Simulation summary

## BiIrO4 [C2/c]
r²SCAN results
shear modulus: 67 GPa
Young's modulus: 166 GPa

## CaMn2Bi2 [P-3m1]
r²SCAN results
shear modulus: 23 GPa
Young's modulus: 59 GPa

## antifluorite Rb2S [Fm-3m]
r²SCAN results
shear modulus: 8 GPa
Young's modulus: 20 GPa

## CaCuAs2 [Pnma]
r²SCAN results
shear modulus: 28 GPa
Young's modulus: 74 GPa

## ceria (CeO2) [Fm-3m]
r²SCAN results
shear modulus: 78 GPa
Young's modulus: 206 GPa
measured: shear modulus 82.7 GPa (cubic fluorite, ceramic, ultrasonic shear sound speed and XRD density), Young's modulus 249 GPa (fluorite, polycrystal, 298 K)

## CaNb2O6 [P21/c]
r²SCAN results
shear modulus: 66 GPa
Young's modulus: 169 GPa

## TbTiSi [P4/nmm]
r²SCAN results
shear modulus: 59 GPa
Young's modulus: 146 GPa

## SrBiVO5 [P-1]
r²SCAN results
shear modulus: 27 GPa
Young's modulus: 66 GPa